Task: estimate the r²SCAN+rVV10 result for wurtzite AlN in P63mc.
Answer: formation energy -1.69 eV per atom
Measurements on AlN (P63mc) find a formation enthalpy of -318 kJ/mol, or -1.65 eV/atom (298 K, Kubaschewski thermochemical tables).

Q: What does r²SCAN+rVV10 give for Ba<sub>3</sub>ReN<sub>4</sub>F in Pnma (spin polarization neglected)?
A: The formation energy is -1.58 eV per atom.

Q: What does r²SCAN give for ZnIn<sub>5</sub>Zr<sub>2</sub>O<sub>12</sub> in R3?
A: The formation energy is -2.23 eV per atom.

Task: estimate the r²SCAN result for Lu<sub>2</sub>Hf<sub>2</sub>Ti<sub>2</sub>Ga<sub>3</sub>N<sub>3</sub> in Cmc2<sub>1</sub>.
Answer: formation energy -1.28 eV per atom

Q: What does MS2 give for Ca2CdZnZr2Ti2O12 in P42?
A: The formation energy is -2.91 eV per atom.

Q: What does r²SCAN give for TiVW<sub>2</sub> in Fm-3m?
A: The formation energy is 0.04 eV per atom.

Task: estimate the HSEsol result for Be<sub>3</sub>Ga<sub>8</sub>GeSi<sub>2</sub>B<sub>2</sub>As<sub>16</sub> in P-4.
Answer: formation energy -0.30 eV per atom

Q: What does r²SCAN+rVV10 give for Y8CN3 in R-3m?
A: The formation energy is -1.07 eV per atom.

Q: What does r²SCAN give for In3Zr4SnTe4 in P-42m?
A: The formation energy is -0.73 eV per atom.